Computed values

crystal  symmetry  case  theory  atomic volume [Å3/atom]  measured
tetragonal MoCo4Al5  P4/mmm, tetragonal  (001) in-plane biaxial strain of -2.4%  HSE06  12  -
trigonal CV2  P-3m1, trigonal  (11-20) in-plane biaxial strain of +2%  LDA  11  unstrained CV2 (Pbcn): volume = 10.99 Å³/atom (diffraction)
Ba2WCuO6  I4/mmm  +2% biaxial strain in the (001) plane  r2SCAN  14  unstrained Ba2WCuO6 (I4/m): volume = 13.37 Å³/atom (diffraction)
rhombohedral CoCu2Ti4  R-3m, rhombohedral  -  r2SCAN  15  -